- KMnSb [P4/nmm, No. 129]: r²SCAN bulk modulus 27 GPa
- Na2TaNbO6 [P4/mmm]: MACE-MPA-0 (machine-learned potential) bulk modulus 183 GPa
- TaWSi₂ [P4/mmm, No. 123]: MACE-MPA-0 (machine-learned potential) bulk modulus 112 GPa
- AlBP₂ [R3m, No. 160]: PET-OMat-S (machine-learned potential) bulk modulus 104 GPa
- magnesium titanium trioxide [C2/m, No. 12]: rigid-ion Morse (force field) (remark: doubtful: it relaxed to a cell whose proportions differ from the given one's by over 8%) bulk modulus 99 GPa; vs measured: MgTiO3 (R-3): bulk modulus 161 GPa (single crystal, high-pressure single-crystal X-ray diffraction)
- ordered Sc₀.₅Al₀.₅N [P3m1, No. 156]: SevenNet-0 (machine-learned potential) bulk modulus 163 GPa
- rhombohedral germanium(II) selenide: LDA bulk modulus 56 GPa; vs measured: GeSe (Pnma): bulk modulus 37.9 GPa
- LiTi₂Te₄ [Fd3̄m, No. 227]: MACE-MPA-0 (machine-learned potential) bulk modulus 42 GPa
- WMoS₂Se₂ [P6̄m2, No. 187]: PBE+D3(BJ) bulk modulus 60 GPa
- Al4PAs3 [R3m]: LDA bulk modulus 78 GPa
- ordered In₀.₅Al₀.₅Sb [P3m1, No. 156]: PET-OMat-S (machine-learned potential) bulk modulus 42 GPa
- SrHfSe3 [Pm-3m]: GGA-PBEsol bulk modulus 69 GPa
- Cs2ClI [R-3m]: GGA-PBEsol bulk modulus 12 GPa
- InGa₃AlP₅ [R3m, No. 160]: PET-OMat-S (machine-learned potential) bulk modulus 73 GPa
- Nowotny–Juza lithium zinc arsenide: CHGNet 0.3.0 (machine-learned potential) bulk modulus 44 GPa
- caesium lead triiodide [Pm3̄m, No. 221]: BLYP bulk modulus 12 GPa; vs measured: CsPbI3 (Pnma): bulk modulus 14 GPa (powder, synchrotron XRD in a diamond anvil cell)
- CuIrAl [Pmmm]: GGA-PBE bulk modulus 145 GPa
- chalcopyrite lithium indium ditelluride: PET-OMat-S (machine-learned potential) bulk modulus 23 GPa
- Na₂SrCdSb₂ [Pmc2₁, No. 26]: GGA-PBEsol bulk modulus 31 GPa
- Cd4S3Te [P3m1]: GGA-PBEsol bulk modulus 54 GPa
- HgZnSSe [R3m, No. 160]: PET-OMAD-S (machine-learned potential) bulk modulus 59 GPa
- Na [P63/mmc]: MACE-MPA-0 (machine-learned potential) bulk modulus 8 GPa; vs measured: Na (Im-3m): bulk modulus 6.8 GPa (isothermal)
- zirconium(IV) silicate [F4̄3m, No. 216]: PET-MAD-S 1.6 (machine-learned potential) bulk modulus 105 GPa; vs measured: ZrSiO4 (I41/amd): bulk modulus 229.3 GPa (single crystal, 295 K, Voigt-Reuss-Hill average of measured adiabatic elastic constants)
- 2H-CuInO2 [P63/mmc]: PET-MAD-S 1.6 (machine-learned potential) bulk modulus 134 GPa